DFT results

- monoclinic wolframite scandium orthoniobate: HSE06 computed bandgap 5.14 eV; vs experiment: band gap 4.8 eV (monoclinic wolframite-type, powder, UV-vis diffuse reflectance)
- LiInSeS (space group C2/m): HSE06 computed bandgap 2.57 eV
- Ba₂Sr₂HfZr₃O₁₂ (space group P2₁/c, No. 14): HSE06 computed bandgap 5.12 eV
- cesium calcium hydride (Cs₂CaH₄) (space group I4/mmm, No. 139): G0W0 with spin-orbit coupling computed bandgap 5.57 eV
- ordered Ga₀.₅Al₁.₅O₃ (space group R3̄, No. 148): r2SCAN computed bandgap 5.24 eV; vs experiment: Ga0.5Al1.5O3 (alloy, R-3c): band gap 7.88 eV (film, XPS energy-loss onset)
- NbOsIrZn (space group F-43m): r2SCAN computed bandgap 0.00 eV
- TeO₂ (tellurium(IV) oxide) (space group Ia3̄, No. 206): HSE06 computed bandgap 2.28 eV; vs experiment: TeO2 (amorphous): optical gap 3.37 eV
- zinc molybdenum oxide (ZnMo₂O₄) (space group F4̄3m, No. 216), spin-unpolarized: r2SCAN computed bandgap 1.66 eV
- CaPbFeGaO₅ (space group P2₁2₁2₁, No. 19): r²SCAN+U computed bandgap 2.35 eV
- SbAsSeS₂ (space group P2₁/c, No. 14): r²SCAN+D4 computed bandgap 1.83 eV
- sodium copper molybdenum oxide (Na₇CuMo₄O₁₆) (space group P2/m, No. 10): r2SCAN computed bandgap 1.71 eV
- CuSc₁₅O₁₆(SeO₃)₈ (space group P1, No. 1): HSE06 computed bandgap 2.71 eV
- potassium copper gallium arsenide (K₂CuGaAs₂) (space group Ibam, No. 72): HSE06 computed bandgap 1.45 eV
- GdIn₁₁Ge₆Te₃₆ (space group P1, No. 1): r²SCAN+rVV10 computed bandgap 0.81 eV
- rocksalt silver monofluoride: HSE06 computed bandgap 1.36 eV; vs experiment: band gap 2.8 eV (rocksalt, indirect)
- MgGa2Te4 (space group R-3m): r²SCAN+rVV10 (remark: without spin-orbit coupling) computed bandgap 0.24 eV
- barium iridium oxide (Ba₄IrO₇) (space group Pc, No. 7): HSE06 computed bandgap 2.00 eV
- zirconium tin oxide (ZrSn₃O₈) (space group P2₁2₁2, No. 18): PBEsol computed bandgap 2.27 eV
- Cs₈(NO₂)(N₃)₇ (space group Pmm2, No. 25): HSE06 computed bandgap 4.33 eV
- copper ruthenium chloride (Cu₂RuCl₅) (space group Cm, No. 8): revTPSS computed bandgap 0.00 eV
- iron indium vanadium oxide (FeInV₂O₈) (space group C2/m, No. 12): r²SCAN+U computed bandgap 2.73 eV
- Sr4MgTe5 (space group R-3m): DD-RSH-CAM with spin-orbit coupling computed bandgap 2.50 eV
- Ca₁₀(O₂)(PO₄)₆ (space group P3̄, No. 147): r2SCAN computed bandgap 3.62 eV
- CrZr₂O₄(AsO₄)₂ (space group Pbcn, No. 60): r2SCAN computed bandgap 2.65 eV
- silver gold aluminum oxide (AgAuAl₂O₄) (space group R3̄m, No. 166): HSE06 computed bandgap 1.49 eV
- scandium indium sulfide (ScIn₃S₆) (space group R3, No. 146): HSE06 computed bandgap 2.31 eV
- NaBiS₂ (sodium bismuth disulfide) (space group Fdd2, No. 43): HSE06 with spin-orbit coupling computed bandgap 0.84 eV; vs experiment: NaBiS2 (alloy, Fm-3m): band gap 1.4 eV (nanostructure, optical absorption)
- Na2Ca6Mn8H3Si15BO45 (space group P1): r²SCAN+U computed bandgap 3.62 eV
- BaB₄O₇ (barium tetraborate) (space group Pnma, No. 62): r2SCAN computed bandgap 7.20 eV
- CsVB₂O₆ (space group Cmc2₁, No. 36): r2SCAN computed bandgap 2.81 eV
- Si₃Se₂S₄ (space group Ibam, No. 72): HSE06 computed bandgap 3.09 eV
- CsAgCdS2 (space group Cccm): HSE06 computed bandgap 3.08 eV; vs experiment: CsAgCdS2 (alloy, I4/mmm): band gap 2.42 eV (diffuse reflectance)